Task: estimate the HSE06@PBE result for In2Ga2SSe3 (space group P3m1, trigonal).
Answer: calculated VBM–CBM gap 1.27 eV

Q: What does PBE give for La2MnPdSi2 (space group P21/c, monoclinic)?
A: The volume is 21.5 Å3/atom.

Q: What does PBE+D3(BJ) give for matlockite-type BaFI (space group P4/nmm, tetragonal) (-2.25% uniaxial deformation along [110], cell otherwise fixed) (remark: doubtful)?
A: The hole eff. mass (directional harmonic avg.) is 0.885 m₀.

Q: What does PBEsol give for Ge5Si3 (space group P3m1, trigonal) (at p = 1 GPa)?
A: The volume is 21.3 Å3/atom.

Q: What does PET-OMat-S (machine-learned potential) give for MnCrP2 (space group P-3m1, trigonal) (remark: without LO-TO splitting)?
A: The highest-frequency Γ mode without LO–TO splitting is 402 cm⁻¹.

Q: What does r2SCAN+rVV10 give for NbSeTe (space group P-6m2, hexagonal) (P-6m2 ordering, 30% unlike pairs)?
A: The calculated VBM–CBM gap is 0.00 eV.

Q: What does SCAN give for AuB3Sb3 (space group Pm, monoclinic)?
A: The DOS within ~0.2 eV of E_F is 0.358 states/eV per atom.

Q: What does SevenNet-l3i5 (machine-learned potential) give for Ba2SrTi3O9 (space group Cmmm) (-0.8% uniaxial strain along [100])?
A: The strain energy is 0.653 meV atom⁻¹ and the tension-positive uniaxial stress is -2.047 GPa.

Task: estimate the PBE result for Pb2WMoO8 (space group I-4, tetragonal).
Answer: m_e* 1.19 m₀

Task: estimate the PBEsol result for HgZn2Se3 (space group Immm, orthorhombic) (at p = 2.5 GPa).
Answer: volume 19.3 Å3/atom

Q: What does PET-OMAD-S (machine-learned potential) give for In3AsSb2 (space group Imm2, orthorhombic) (under biaxial strain of +1.5% in the (001) plane)?
A: The volume is 32.7 Å3/atom.

Task: estimate the r2SCAN result for 2H delafossite AuAlO2.
Answer: calculated VBM–CBM gap 1.05 eV

Task: estimate the PBEsol result for Sn2Si3CGe4 (space group Imm2, orthorhombic) (under biaxial strain of -1% in the (001) plane).
Answer: DOS within ~0.2 eV of E_F 0.123 states/eV per atom, strain energy 1.819 meV atom⁻¹ and average in-plane stress (tensile positive) -1.329 GPa

Q: What does GFN1-xTB (tight binding) give for bismuth monoselenide (space group P63mc, hexagonal)?
A: The volume is 26.7 Å3/atom.
In the lab, BiSe (Fm-3m) shows a volume of 26.87 Å³/atom (diffraction).

Q: What does PBEsol give for TiBiFe2O6 (space group R3, rhombohedral) (uniaxial strain ε = -0.8% along [0001])?
A: The volume is 11.2 Å3/atom.

Q: What does PBEsol give for CdZn2S2Te (space group P3m1, trigonal) (under biaxial strain of +0.5% in the (11-20) plane)?
A: The strain energy is 0.228 meV atom⁻¹ and the average in-plane stress (tensile positive) is 0.457 GPa.